Calculated properties

With RPBE, we obtain for a neutral W vacancy (site 1 of 2) in W3MoSi8 (C2/m) (36-atom cell, from the pure elements) (remark: doubtful: it includes the strain energy of another functional's geometry) a formation energy of 2.79 eV. With HSE06@PBE, we obtain for Pb4Se3S (Pm-3m) a calculated band gap of 0.68 eV. With DFT (PBEsol), we obtain for neutral N on the C site in TiHfCN (P4/mmm) (32-atom supercell, -1% in-plane biaxial strain, (001)-oriented in the ordered crystal's frame) a mean outward shift of the defect site's first shell of neighbours of 0.016 Å and a largest shift of a host atom of 0.030 Å. Calculations on the (010) facet of GaAl2P3 (gallium aluminum phosphide) (Imm2) (d_slab = 17.4 Å) with HSE06@PBE yield a calculated band gap of 1.84 eV. With WC, we obtain for Al5As2PSb2 (C2) (remark: doubtful) an electron effective mass of 0.32 m_e. Calculations on the ordered PbSe0.5Te0.5(001) surface (P-1) (d_slab = 14.5 Å) with DFT (r2SCAN) yield a calculated smallest direct gap of 0.829 eV. When bulk PbSe0.5Te0.5 (alloy, Fm-3m) is measured, the band gap is 0.3 eV (300 K, optical gap). Calculations on a neutral vacant O site (site 1 of 4) in Ba3HfZr2O9 (barium hafnium zirconium oxide) (P2/m) (vs. pure elements, 30 atoms/cell) with DFT (PBE) (remark: doubtful: it includes the strain energy of another functional's geometry) yield a formation energy of 6.69 eV. With hybrid DFT (HSE06), we obtain for BeGeAsP (I212121) a calculated band gap of 1.36 eV.